Calculated properties

formula; symmetry; case; functional; remark; result; measured
barium strontium tin nitride BaSrSn2N4; No. 82; -; AM05; doubtful; "mean electronic relative permittivity 6.612; long-wavelength refractive index (mean over directions) 2.571"; -
intermetallic AuZn5; No. 189; -1% biaxial strain in the (0001) plane; HSE; -; lowest optical phonon at the zone centre (negative if imaginary) 83.70 cm⁻¹; -
ZnGeS3; No. 148; -; r²SCAN; -; formation energy -0.45 eV per atom; -
Pd2AgZn; P4/mmm; -; rMS-RPBEl; -; density of states within about 0.2 eV of the Fermi level 0.245 states/eV per atom; -
GaBr2I; No. 194; -; HSE; doubtful: it relaxed to a cell whose proportions differ from the given one's by over 8%; mean electron effective mass 0.64 electron masses; -
strontium aluminum carbide SrAl2C2; No. 164; -; sX-LDA; -; volume 13.6 Å³ per atom; -
barium copper silver oxide Ba2CuAg3O4; No. 12; -; HSE; -; formation energy -1.21 eV per atom; -
Cd2Hg4SOTe4; No. 5; -; r²SCAN; -; volume 29.8 Å³ per atom; -
Sn2GeSTe2; No. 156; -; GGA-PBEsol; -; formation energy -0.26 eV per atom; -
magnesium cadmium telluride Mg3CdTe4; No. 215; at 2 GPa; r²SCAN; -; "lowest optical phonon at the zone centre (negative if imaginary) 39.15 cm⁻¹; mean lattice thermal conductivity at 300 K 5.763 W/(m K); mean lattice thermal conductivity at 300 K with a single isotope of each element 5.896 W/(m K)"; -
intermetallic Nb5Ru; No. 123; +1.6% uniaxial strain along [100]; r²SCAN; -; lowest optical phonon at the zone centre (negative if imaginary) 76.06 cm⁻¹; -
cesium sodium gold fluoride CsNaAu2F8; No. 44; -; HSE; -; calculated smallest direct gap 4.708 eV; -
AlGaSnI6; R3; +1% uniaxial strain along [1-100]; r2SCAN+D3(BJ); -; "energy relative to the unstrained cell 0.222 meV/atom; uniaxial stress, positive in tension 0.177 GPa"; -
YTaO4 (yttrium tantalate); No. 125; -; MACE-MPA-0+D3(BJ) (machine-learned potential); -; volume 12.3 Å³ per atom; YTaO4 (P2/c): volume = 12.22 Å³/atom (diffraction)
lead tin oxide Pb3SnO6; No. 148; -; PBEsol0; -; lowest optical phonon at the zone centre (negative if imaginary) 67.34 cm⁻¹; -
In6PAs5; C222; -; MS-B86bl; doubtful: it includes the strain energy of another functional's geometry; formation energy -0.23 eV per atom; -